First-principles data

| formula | symmetry | system | theory | remark | mean atomic volume [Å3/atom] | measured |
|---|---|---|---|---|---|---|
| RhCo | R-3m | - | DFT-PBE | - | 13 | - |
| YInGaN3 | Imm2 | - | PET-OMAD-S (machine-learned potential) | - | 12 | - |
| ZnGaAlO4 | Imma, #74 | (100)-plane biaxial strain: +4.5% | DFT (LDA) | - | 10 | - |
| 2H-molybdenum(IV) telluride | - | uniaxial strain ∥ [1-100]: +3.6% | DFT (LDA) | - | 25 | unstrained MoTe2 (P63/mmc): volume = 24.96 Å³/atom (diffraction) |
| YSc2N3 | P-3m1, #164 | at p = 6 GPa | DFT-PBE | - | 12 | - |
| ZrSi2N4 | R3m, #160 | (0001)-plane biaxial strain: +2.4% | PET-OMat-S (machine-learned potential) | - | 11 | - |
| K2AuCuO4 | Amm2, #38 | - | LDA+U | doubtful: it relaxed to a cell whose proportions differ from the given one's by over 8% | 17 | - |
| delafossite ScAgO2 | R-3m | - | PET-OMAD-S (machine-learned potential) | - | 14 | - |
| MgCd2O3 | P-3m1, #164 | (0001)-plane biaxial strain: -2% | DFT-PBEsol | - | 12 | - |
| InN | P63/mmc | - | DFT-PBE | - | 13 | InN (P63mc): volume = 15.39 Å³/atom (diffraction) |
| Ga2AlNAs2 | Imm2, #44 | - | DFT-PBE | - | 19 | - |
| MgCdCo2O4 | R3m | - | DFT-PBEsol | - | 12 | - |
| Ga2InBAs4 | Pm, #6 | - | GFN1-xTB (tight binding) | - | 21 | - |
| ferroelectric LN | - | initial symmetry R3c | DFT-PBE | - | 11 | volume = 10.61 Å³/atom (293 K, diffraction) |
| Sb2STe2 | R3m | at 6 GPa | PET-OMat-S+D3(BJ) (machine-learned potential) | - | 26 | - |
| WSi2 | P6/mmm | - | SevenNet-0 (machine-learned potential) | - | 14 | WSi2 (I4/mmm): volume = 13.48 Å³/atom (diffraction) |
| ordered Sn0.25Si0.25Ge0.5 | P-4m2, #115 | uniaxial strain ∥ [100]: -3% | DFT (LDA) | - | 24 | - |
| Cs2VGe3O9 | P6_3/m, #176 | - | PBE+U | - | 16 | - |
| Y2InGaSe6 | P-3m1 | - | DFT-r2SCAN | - | 29 | - |
| Zn2PI | P-6m2, #187 | at p = 0.5 GPa | DFT-r2SCAN | - | 21 | - |
| CoPt2Ni | Cmmm, #65 | - | DFT-PBEsol | - | 13 | - |
| α-tungsten monocarbide | - | (0001)-plane biaxial strain: -0.5% | DFT-r2SCAN | - | 10 | unstrained WC (P-6m2): volume = 10.38 Å³/atom (300 K, diffraction) |
| zinc-blende aluminium phosphide | - | (110)-plane biaxial strain: -1% | DFT-PBEsol | - | 20 | - |
| MnVCS | P3m1 | -1.2% biaxial strain in the (0001) plane | PET-OMat-S (machine-learned potential) | - | 11 | - |